First-principles data

[DFT (r2SCAN)] tetragonal LaY2Ni [No. 123]: free-carrier plasma energy without interband screening = 4.15 eV, smallest principal Drude plasma energy ħω_p = 3.30 eV, lowest plasmon energy = 11.50 eV, localized surface plasmon resonance quality factor −ε_1/ε_2 at 633 nm = 0.46, solar absorptance of an opaque sample = 38 %, T_lum (film thickness 10 nm) = 27 %
[DFT (r2SCAN)] rhombohedral MnSbS2 [No. 166]: spectral width of the hyperbolic regime = 0.00 eV, average interband contribution to Im(ε) in the 800–2500 nm range = 19
[r2SCAN+rVV10] Cs3PaPu2S6 [C2/m]: elastic constant C46 = 10.7 GPa
[DFT (r2SCAN)] Fe2NiAu [P4/mmm]: shear modulus G = 81.2 GPa, Young's modulus (Y) = 212 GPa, Poisson's ratio = 0.30, volumetric mass density = 11.7 g/cm^3, incompressibility K = 179 GPa, universal anisotropy index A^U = 1.4
[r2SCAN+rVV10] Rb2ErTmSe4 [P2/m]: density of states effective mass for electrons = 1.2 m_0, conduction-band effective DOS at 300 K = 3.5e+19 cm⁻³, energy distance from the lowest conduction band to the next = 0.00 eV, hole effective mass m_p* = 0.69 m_0, density-of-states mass m_d* for holes = 1.4 m_0, N_V (300 K) = 4.2e+19 cm⁻³
[DFT (r2SCAN)] Na2UO4 [Pccn]: Bader partial charge averaged over Na sites = 0.89 e, Bader partial charge averaged over U sites = 2.97 e, Bader partial charge averaged over O sites = -1.19 e
[r2SCAN+rVV10 shifted to the HSE06 gap] Ba2TeS [R3m]: real part of the refractive index at 589 nm with the electric field perpendicular to c = 2.38, refractive index for 589 nm light polarised parallel to the c-axis = 2.48
[DFT (r2SCAN)] hexagonal CaIr2Ga9 [No. 191]: ε_1 at 633 nm = 18, absorptive part ε_2 of the complex permittivity for 633 nm light = 35
[DFT (r2SCAN)] Ba2Mg2SnSi [P4mm] (remark: metallic, and in good metals electrons carry most of the heat): bulk-to-shear modulus ratio = 1.44, longitudinal sound velocity = 3.97 km/s, shear sound velocity = 2.38 km/s, average acoustic velocity = 2.63 km/s, T_D = 250 K, minimal lattice thermal conductivity (k_min) = 0.49 W m-1 K-1
[DFT (r2SCAN)] orthorhombic NiSiSe [No. 29]: ⟨V_Bader⟩(Ni) = 12.8 Å³, ⟨V_Bader⟩(Si) = 13.1 Å³, ⟨V_Bader⟩(Se) = 20.2 Å³
[hybrid DFT (HSE06)] triclinic C16H12ClFO3S [No. 2]: theoretical minimum direct band gap = 4.23 eV, theoretical E_g (with SOC) = 4.23 eV
[r2SCAN+rVV10 shifted to the HSE06 gap] trigonal TlErMgBr6 [No. 163] (remark: 4f levels left out): direct absorption onset at α = 1 μm⁻¹ = 4.91 eV, theoretical absorption onset relative to the band gap = 0.31 eV, direct absorption onset at α = 10 μm⁻¹ = 5.07 eV, direct optical absorption coefficient α at λ = 589 nm = 0.00 per μm, ideal solar cell efficiency for a 0.5 μm thick absorber with direct absorption only = 0.0 %
[r2SCAN+rVV10] triclinic Tm2(C2O4)3·6H2O [No. 2]: number of electrons in occupied 5d states per Tm atom = 1.2, centroid of the occupied Tm 5d PDOS (E_VBM = 0) = -4.00 eV, number of electrons in occupied 1s states per H atom = 0.4, centroid of the occupied H 1s PDOS (E_VBM = 0) = -6.86 eV, number of electrons in occupied 2p states per C atom = 1.9, centroid of the occupied C 2p PDOS (E_VBM = 0) = -6.25 eV
[r2SCAN+rVV10] orthorhombic AlReCl8 [No. 63]: V_zz(Al) = -2.80 ×10²¹ V/m², EFG asymmetry (Al) = 0.99, magnitude of C_Q(Al) = 9.93 MHz, highest nuclear quadrupole resonance frequency of aluminum = 2.63 MHz, V_zz(Re) = 24.1 ×10²¹ V/m², EFG asymmetry (Re) = 0.12
[DFT (r2SCAN)] Cu2PO4 [P-1]: N(E_F) = 0.18 per eV per atom
[DFT (r2SCAN)] monoclinic Ag3InF7 [No. 8]: N(E_F) = 0.21 per eV per atom
[DFT (r2SCAN)] tetragonal BeGa2S4 [No. 82]: V_zz(Be) = 0.023 ×10²¹ V/m², EFG asymmetry (Be) = 0.00, magnitude of C_Q(Be) = 0.029 MHz, highest nuclear quadrupole resonance frequency of beryllium = 0.015 MHz, V_zz(S) = -11.1 ×10²¹ V/m², EFG asymmetry (S) = 0.43
[DFT (r2SCAN)] monoclinic NaCuO2 [No. 12]: elastic constant C44 = 52.0 GPa, elastic constant C55 = 24.8 GPa, elastic constant C66 = 23.7 GPa, elastic constant C15 = 13.4 GPa, elastic constant C25 = 8.1 GPa, elastic constant C35 = 28.4 GPa
[DFT (r2SCAN)] hexagonal ordered Hf0.5Zr0.5Pt3 [No. 194]: V_zz(Hf) = -5.48 ×10²¹ V/m², EFG asymmetry (Hf) = 0.00, magnitude of C_Q(Hf) = 446 MHz, highest nuclear quadrupole resonance frequency of hafnium = 95.6 MHz
[DFT (r2SCAN)] tetragonal VCoPt6 [No. 123]: V-3d N(E_F) per eV per V atom = 0.75, Co-3d N(E_F) per eV per Co atom = 0.70, Pt-5d N(E_F) per eV per Pt atom = 0.81
[DFT (r2SCAN)] La2MgIr4As3 [P-4m2]: ε_1 at 633 nm = 9.1, absorptive part ε_2 of the complex permittivity for 633 nm light = 17
[DFT (r2SCAN)] MgCu2-type CaAl2: shear modulus G = 45.4 GPa, Young's modulus (Y) = 109 GPa, Poisson's ratio = 0.20, volumetric mass density = 2.46 g/cm^3, incompressibility K = 60.8 GPa, universal anisotropy index A^U = 0.01 [experimental value: Young's modulus = 85.5 GPa (nanoindentation), density = 2.405 g/cm³ (X-ray density), bulk modulus = 47 GPa]
[hybrid DFT (HSE06)] Al2Se2S [Imm2]: theoretical minimum direct band gap = 3.17 eV, theoretical E_g (with SOC) = 3.17 eV
[DFT (r2SCAN)] CaAg4Au8 [I4/mmm]: average interband contribution to Im(ε) in the 800–2500 nm range = 50
[DFT (r2SCAN)] tetragonal Ba4Zn4N [No. 139]: shear modulus G = 14.0 GPa, Young's modulus (Y) = 35.6 GPa, Poisson's ratio = 0.27, volumetric mass density = 5.04 g/cm^3, incompressibility K = 25.5 GPa, universal anisotropy index A^U = 0.14
[r2SCAN+rVV10] tetragonal SrScAs [No. 139]: Sc–As nearest-neighbor distance = 2.92 Å, Sr–As nearest-neighbor distance = 3.24 Å
[DFT (r2SCAN)] hexagonal YV2B6 [No. 191]: Y-4d N(E_F) per eV per Y atom = 0.16, V-3d N(E_F) per eV per V atom = 0.92, B-2p N(E_F) per eV per B atom = 0.073
[DFT (r2SCAN)] monoclinic La3Fe4Al2 [No. 12]: worst-axis resistivity scaling figure of merit ρ_0 × λ = 55.6 ×10⁻¹⁶ Ω m²
[r2SCAN+rVV10 shifted to the HSE06 gap] monoclinic Cs2Li2SrBr6 [No. 12]: refractive index along the b axis at 589 nm = 1.68, index of refraction at 589 nm for light polarized 25° from the c-axis = 1.68, n (λ = 589 nm, E at 52° to a) = 1.69
[DFT (r2SCAN)] triclinic Ca2Sb2O6(O2) [No. 2]: ⟨V_Bader⟩(Ca) = 12.8 Å³, ⟨V_Bader⟩(Sb) = 9.3 Å³, ⟨V_Bader⟩(O) = 15.7 Å³
[hybrid DFT (HSE06)] orthorhombic Rb2AgCoO4 [No. 38]: theoretical minimum direct band gap = 2.83 eV
[DFT (r2SCAN)] triclinic SrIrF6 [No. 2]: V/N = 12.9 A^3/atom